DFT results

* wurtzite AlN in P6<sub>3</sub>mc, temperature: 300: HSE06 lattice thermal conductivity along the c axis at room temperature (BTE, HSE06) 311.84 W/m-K [experiment: thermal conductivity 180 W/(m K) (wurtzite, ceramic)]
* chalcopyrite-type NaPN<sub>2</sub>, temperature: 300: HSE06 lattice thermal conductivity along the c axis at room temperature (BTE, HSE06) 14.64 W/m-K
* NaAuO<sub>2</sub> in C2/m, temperature: 300: HSE06 lattice thermal conductivity along the c axis at room temperature (BTE, HSE06) 3.89 W/m-K
* CuBe<sub>4</sub>AlO<sub>6</sub> in R-3m, temperature: 300: HSE06 lattice thermal conductivity along the c axis at room temperature (BTE, HSE06) 44.07 W/m-K
* Ba2CdSe3 in Pnma, temperature: 300: HSE06 lattice thermal conductivity along the c axis at room temperature (BTE, HSE06) 0.71 W/m-K
* TlV<sub>3</sub>O<sub>8</sub> in P2<sub>1</sub>/m, temperature: 300: HSE06 lattice thermal conductivity along the c axis at room temperature (BTE, HSE06) 0.34 W/m-K
* MgW6O12 in R3, temperature: 300: HSE06 lattice thermal conductivity along the c axis at room temperature (BTE, HSE06) 14.82 W/m-K
* LiYF<sub>4</sub> in P4/nbm, temperature: 300: HSE06 lattice thermal conductivity along the c axis at room temperature (BTE, HSE06) 4.45 W/m-K [experiment: LiYF4 (I41/a): thermal conductivity 7.2 W/(m K) (along c, 300 K)]
* ZnGa<sub>2</sub>ZrN<sub>4</sub> in P3m1, temperature: 300: HSE06 lattice thermal conductivity along the c axis at room temperature (BTE, HSE06) 14.27 W/m-K
* GePS in Pnma, temperature: 300: HSE06 lattice thermal conductivity along the c axis at room temperature (BTE, HSE06) 6.25 W/m-K
* hexagonal YGaO<sub>3</sub> in P6<sub>3</sub>cm, temperature: 300: HSE06 lattice thermal conductivity along the c axis at room temperature (BTE, HSE06) 13.48 W/m-K
* ordered CdSe<sub>0.5</sub>S<sub>0.5</sub> in I-42d, temperature: 300: HSE06 lattice thermal conductivity along the c axis at room temperature (BTE, HSE06) 10.79 W/m-K
* TlSrMg<sub>3</sub>V<sub>3</sub>O<sub>12</sub> in C2/c, temperature: 300: HSE06 lattice thermal conductivity along the c axis at room temperature (BTE, HSE06) 1.74 W/m-K
* AuGaO2 in P63/mmc, temperature: 300: HSE06 lattice thermal conductivity along the c axis at room temperature (BTE, HSE06) 31.43 W/m-K
* ScGa<sub>2</sub>RhO<sub>6</sub> in P-3m1, temperature: 300: HSE06 lattice thermal conductivity along the c axis at room temperature (BTE, HSE06) 18.86 W/m-K
* PaBO<sub>4</sub> in I4<sub>1</sub>/amd, temperature: 300: HSE06 lattice thermal conductivity along the c axis at room temperature (BTE, HSE06) 15.12 W/m-K